Task: estimate the GGA-PBE result for PdPbO2 (space group No. 74) (ε_[001] = +1.5%, uniaxial).
Answer: V/N 15.9 Å^3/atom
As measured, unstrained PdPbO2 (Imma) has a volume of 15.05 Å³/atom (diffraction).

Task: estimate the GGA-PBEsol result for Ba2H3NO6 (space group No. 189) (ε_[0001] = -1%, uniaxial).
Answer: V/N 12.8 Å^3/atom
In the lab, unstrained Ba2H3NO6 (P-62m) shows a volume of 13.09 Å³/atom (150 K, diffraction).

Q: What does PBE0@PBE give for CuAu-ordered Ga0.5In0.5P (P = 1.5 GPa)?
A: The calculated E_gap is 2.40 eV.
As measured, Ga0.5In0.5P (alloy) at ambient pressure has a band gap of 1.99 eV (13 K, direct).

Task: estimate the GGA-PBEsol result for 3C-SiC (space group No. 216) (ε_[110] = +3%, uniaxial).
Answer: E(ε) − E(0) 12.31 meV atom⁻¹ and applied uniaxial stress (σ > 0 for tension) 12.66 GPa

Q: What does GGA-PBE give for LaIrSi-type PtBaAs?
A: The ΔEf is -0.98 eV per atom.

Q: What does GGA-PBEsol give for NbMoPt2 (space group Pmm2)?
A: The V/N is 15.3 Å^3/atom.

Q: What does vdW-DF-C09 give for LiBiMoO6 (space group Imma)?
A: The mh* (harmonic average over directions) is 4.180 m_e.

Task: estimate the GGA-PBE result for Ta2Mo2CN3 (space group No. 156).
Answer: ρ 11.81 g/cm³, mean nearest-neighbour distance 2.202 Å, lattice parameter along the a axis 2.928 Å, c-axis length 11.52 Å and average distance from the Ta site to its 3 nearest neighbors 2.214 Å

Q: What does HSE06@PBE give for Zn2GeTe3 (space group No. 156)?
A: The calculated Eg^dir is 1.734 eV.

Q: What does r²SCAN give for cubic K2SnBr6 (space group Fm-3m)?
A: The calculated Eg^dir is 1.607 eV.

Task: estimate the GGA-PBEsol result for B-phase VO2 (under +3.6% shear between [010] and [001]).
Answer: mean nearest-neighbour distance 1.803 Å, distance from oxygen to the closest atom in its first coordination shell 1.699 Å and longest O–neighbour distance in the first coordination sphere 2.236 Å

Q: What does PW91 give for Li (space group No. 229)?
A: The DOS near EF (about ±0.2 eV) is 0.473 states/eV per atom, the mean magnitude of the group velocity on the Fermi surface is 8.445 10⁵ m/s, the GH is 4.21 GPa, the VRH Young's modulus is 11.44 GPa, the second-order elastic constant C11 is 13.71 GPa and the second-order elastic constant C12 is 13.35 GPa.
Experiment gives it a shear modulus of 4.2 GPa (β (bcc, A2)), a Young's modulus of 11.5 GPa (bcc), a C11 of 13.42 GPa (bcc, single crystal, 298 K) and a C12 of 11.4 GPa (bcc, 298 K).